Computed values

## B1 RbBr, +3% biaxial strain in the (110) plane, other dimensions held
DFT (PBE) results
remark: without LO-TO splitting
highest-frequency Γ mode without LO–TO splitting: 69 1/cm
observed: RbBr (Fm-3m): highest zone-centre phonon 88 cm⁻¹ (film, far-infrared transmission)

## orthorhombic KLi2AuO2 [Ama2]
DFT (r2SCAN) results
remark: doubtful: it includes the strain energy of another functional's geometry
E_form: -1.2 eV per atom